crystal & symmetry & system & expt. & functional & remark & result \\
\hline
tetragonal KAuSi2 & No. 123 & - & - & evGW@r2SCAN & - & calculated electronic band gap 1.66 eV \\
tetragonal CdSc2Ag & No. 123 & - & - & LDA & - & near-Fermi-level density of states (DOS, window half-width ≈ 0.2 eV) 1.046 states/eV per atom; average band velocity magnitude at E_F 2.648 10⁵ m/s \\
orthorhombic Mo4Pt3Ag & No. 35 & - & - & r2SCAN & - & near-Fermi-level density of states (DOS, window half-width ≈ 0.2 eV) 0.647 states/eV per atom \\
zinc-blende BeTe & - & - & BeTe (F-43m): highest zone-centre phonon = 461 cm⁻¹ (film, Raman scattering) & r2SCAN & without LO-TO splitting & highest optical phonon frequency at Γ 456 cm-1 \\
tetragonal Ba2Fe2OSe2F2 & No. 139 & - & volume = 19.08 Å³/atom (293 K, diffraction) & r2SCAN & - & average volume per atom 19.1 A^3/atom \\
Li2ScGaSe4 & I-4 & - & - & r2SCAN+D3(BJ)-ATM & - & static relative permittivity 7.9 \\
tetragonal ordered AlP0.5As0.5 & No. 115 & -3% biaxial strain in the (110) plane & - & GFN1-xTB (tight binding) & - & average volume per atom 20.9 A^3/atom \\
PdCuAsSe & P4/nmm & - & - & HISS & - & near-Fermi-level density of states (DOS, window half-width ≈ 0.2 eV) 0.224 states/eV per atom \\
monoclinic Rb2NaInI2Cl2 & No. 10 & - & - & HSE06 & - & calculated electronic band gap 4.01 eV \\
tetragonal Pt4Pd3In & No. 139 & - & - & LDA & - & near-Fermi-level density of states (DOS, window half-width ≈ 0.2 eV) 1.290 states/eV per atom \\
tetragonal ZnNiP & No. 129 & - & - & r2SCAN & - & D_calc 6.595 g/cm^3; average nearest-neighbor distance 2.328 angstrom; lattice parameter along the a axis 3.808 angstrom; lattice parameter c 5.383 angstrom; average distance from the Zn site to its 9 nearest neighbors 2.610 angstrom \\
tetragonal Sb4AlP4As & No. 119 & on the lattice of In4AlP4As & - & r2SCAN & doubtful & near-Fermi-level density of states (DOS, window half-width ≈ 0.2 eV) 0.399 states/eV per atom \\